Simulation summary

- laurite (ruthenium disulphide): DFT (r2SCAN) ε∞ (r2SCAN) 14.48
- Cd₃Se₂Br₂ in P4̄m2: DFT (r2SCAN) ε∞ (r2SCAN) 4.76
- monoclinic NaSbS2 in C2/c: DFT (r2SCAN) ε∞ (r2SCAN) 7.34
- silver tricyanomethanide in R3̄c: DFT (r2SCAN) ε∞ (r2SCAN) 3.66
- LaICl₂ in P2₁/m: DFT (r2SCAN) ε∞ (r2SCAN) 4.30
- Cs3BP2 in C2/c: DFT (r2SCAN) ε∞ (r2SCAN) 4.30
- NaPaKr2Cl6 in P312: DFT (r2SCAN) ε∞ (r2SCAN) 2.40
- KSrRhH6 in F-43m: DFT (r2SCAN) ε∞ (r2SCAN) 3.43
- alpha-lithia: DFT (r2SCAN) ε∞ (r2SCAN) 2.74 [observed: electronic permittivity 2.68 (infrared reflectivity)]
- TlNi2S3 in R-3m: DFT (r2SCAN) ε∞ (r2SCAN) 16.84
- CsAsF4 in P21: DFT (r2SCAN) ε∞ (r2SCAN) 2.16
- SeSBr₂ in Cc: DFT (r2SCAN) ε∞ (r2SCAN) 5.07
- K₂PbIn₂O₆ in C2/m: DFT (r2SCAN) ε∞ (r2SCAN) 3.59
- SrLaBr₅ in P2₁/c: DFT (r2SCAN) ε∞ (r2SCAN) 3.74
- CaGa2SiO6 in P21/c: DFT (r2SCAN) ε∞ (r2SCAN) 3.31
- mercury(II) molybdate in Pmn2₁: DFT (r2SCAN) ε∞ (r2SCAN) 4.01
- lithium aluminum telluride in I4̄2d: DFT (r2SCAN) ε∞ (r2SCAN) 5.60
- Li₂Ba₂CeO₅ in C2/m: DFT (r2SCAN) ε∞ (r2SCAN) 4.08
- K₃Cu₃P₂ in R3̄m: DFT (r2SCAN) ε∞ (r2SCAN) 6.94
- germanium diiodide in Pnma: DFT (r2SCAN) ε∞ (r2SCAN) 7.51
- neodymium aluminum borate in R32: DFT (r2SCAN) ε∞ (r2SCAN) 3.13
- chalcopyrite CdGeP2 in I-42d: DFT (r2SCAN) ε∞ (r2SCAN) 10.84 [observed: electronic permittivity 9.85 (chalcopyrite)]
- LiCaAs in Pnma: DFT (r2SCAN) ε∞ (r2SCAN) 7.88
- half-Heusler HfIrSb: DFT (r2SCAN) ε∞ (r2SCAN) 14.17